We ran vdW-DF2 on kagome metal CsTi3Bi5 and found that its mean atomic volume is 34.4 A^3/atom.

When SbAs (antimony arsenide) [R3m] is calculated with DFT (r2SCAN), the mean atomic volume is 26.7 A^3/atom. Measurements on SbAs (R-3m) find a volume of 25.35 Å³/atom (diffraction).

When SrGa2O4 [P21/c] is calculated with r2SCAN0, the mean atomic volume is 14.2 A^3/atom. Measurements on SrGa2O4 (P21/c) find a volume of 14.42 Å³/atom (diffraction).

When tetragonal Nb5Ge3 is calculated with vdW-DF3-opt2, the mean atomic volume is 16.6 A^3/atom.